First-principles data

[PW91] wurtzite ZnS [P63mc]: computed smallest direct gap = 2.146 eV [measured: band gap = 3.91 eV (2H, 2 K, gap at Gamma)]
[DFT-r2SCAN] C2 Ge2 Si3 Ta1 [Pm] (remark: doubtful: it includes the strain energy of another functional's geometry): formation energy = 0.11 eV/atom
[DFT-r2SCAN] hafnium titanium nitride (HfTiN2) [Pmmn], -2% isotropic strain within the (001) plane: volume = 10.4 Å³/atom
[rev-vdW-DF2] WMo3Se6Te2 [P3m1], -1% uniaxial strain along [1-100]: volume = 21.5 Å³/atom
[DFT-PBE] tin germanide (Sn3Ge) [P-4m2], -0.8% isotropic strain within the (001) plane: strain normal to the (001) plane = 0.734 %
[vdW-DF2] Li3Bi intermetallic [P6_3/mmc]: volume = 22.5 Å³/atom
[LAK] Hf2Au3In3 intermetallic [Amm2] (remark: doubtful: it includes the strain energy of another functional's geometry): formation energy = -0.12 eV/atom
[DFT-r2SCAN] nickel arsenide (NiAs2) [Fm-3m], uniaxial strain ∥ [110]: +1.5%: volume = 16.4 Å³/atom [measured: unstrained NiAs2 (Pnnm): volume = 16.29 Å³/atom (diffraction)]
[PBE+D3(BJ)] Al1 B3 Ga2 N6 [Amm2] (remark: doubtful): hole mass (harmonic mean over directions) = 0.720 m_e
[DFT (LDA)] Cd3 S2 Se1 [Cm], -2.25% isotropic strain within the (100) plane: computed smallest direct gap = 0.623 eV
[CHGNet 0.3.0 (machine-learned potential)] silver indium molybdenum oxide (AgInMo2O8) [I-4], at 5 GPa: volume = 12.3 Å³/atom
[DFT-r2SCAN] lanthanum bismuth aluminum oxide (LaBiAl2O6) [P-3m1]: lattice constant a = 3.620 Å, lattice constant c = 11.61 Å, density = 6.274 g/cm³, mean distance to the nearest neighbour = 1.961 Å
[GFN1-xTB (tight binding)] Al4 Ga2 N1 P5 [P3m1]: volume = 20.3 Å³/atom
[DFT-PBE] NbMoS3Se [P3m1], -0.5% uniaxial strain along [1-100]: density of states within about 0.2 eV of the Fermi level = 0.444 states/eV per atom
[vdW-DF-cx] tungsten molybdenum oxide (W2MoO9) [Cmmm]: bulk modulus = 176 GPa
[PBE+U] barium manganese tantalum oxide (Ba3MnTaO7) [Aea2]: volume = 15.4 Å³/atom
[rigid-ion Morse (force field)] CaZnO2 [P-4m2] (remark: doubtful: it relaxed to a cell whose proportions differ from the given one's by over 8%): lowest optical phonon at the zone centre (negative if imaginary) = 164.9 cm⁻¹
[GFN1-xTB (tight binding)] InGaN2 [P-4m2], +3% uniaxial strain along [110]: energy relative to the unstrained cell = 3.214 meV/atom, uniaxial stress, positive in tension = 2.361 GPa
[PBE+D3] Au3In4Sn intermetallic [P4mm]: density of states within about 0.2 eV of the Fermi level = 0.428 states/eV per atom
[DFT-PBE] As4 Ge3 [Fd-3m]: formation energy = 0.24 eV/atom
[DFT-PBEsol] copper gallium aluminum oxide (Cu2GaAlO4) [P-3m1], +2.4% biaxial (0001) strain at constant perpendicular cell length: mean distance to the nearest neighbour = 1.891 Å, shortest distance from Cu to its first shell of neighbours = 1.859 Å, longest distance from Cu to its first shell of neighbours = 1.864 Å
[PBE+D3(BJ)] CdCl2 [P-4m2]: formation energy = -1.10 eV/atom [measured: CdCl2 (R-3m): formation enthalpy = -93 kcal/mol, or -1.34 eV/atom (291 K)]
[CHGNet 0.3.0 (machine-learned potential)] hafnium titanium tantalum oxide (HfTi2TaO8) [Cmmm]: volume = 11.6 Å³/atom
[GLLB-SC] Pb6 Se1 Te5 [C2/m], +1.2% isotropic strain within the (100) plane (remark: doubtful): hole mass (harmonic mean over directions) = 0.162 m_e